Simulation summary

With r²SCAN+U, we obtain for BiFeSbO$_{6}$ (P$\bar{3}$) a largest on-site spin moment (sphere-integrated) of 3.93 μB.
Calculations on Gd4C2Cl3 (Pnma) with DFT-r2SCAN yield a largest on-site spin moment (sphere-integrated) of 7.04 μB and an energy of the lowest competing magnetic order relative to the lowest altermagnetic order of -5.0 meV per magnetic atom.
With DFT-r2SCAN, we obtain for BaLa$_{2}$IrO$_{6}$(O$_{2}$) (P2/m) a largest on-site spin moment (sphere-integrated) of 1.06 μB.
Calculations on V$_{2}$Pd$_{9}$Zn (P4/mmm) with DFT-r2SCAN yield a largest on-site spin moment (sphere-integrated) of 1.62 μB.
Calculations on Fe$_{2}$Rh$_{7}$Pt$_{2}$ (P$\bar{1}$) with DFT-r2SCAN yield a largest on-site spin moment (sphere-integrated) of 3.38 μB.
With r²SCAN+U, we obtain for Sr2NiMoO6 (Fm-3m) a largest on-site spin moment (sphere-integrated) of 1.70 μB. In experiments on Sr2NiMoO6 (I4/m), the ordered moment is 1.92 μB (for Ni, 2 K, neutron powder diffraction).
Calculations on Mn2Pt6Zn (P42/mnm) with DFT-r2SCAN yield a largest on-site spin moment (sphere-integrated) of 3.99 μB and an energy of the lowest competing magnetic order relative to the lowest altermagnetic order of -2.8 meV per magnetic atom.
Calculations on MnInTiTe3 (P21/m) with r²SCAN+rVV10 yield a largest on-site spin moment (sphere-integrated) of 4.04 μB.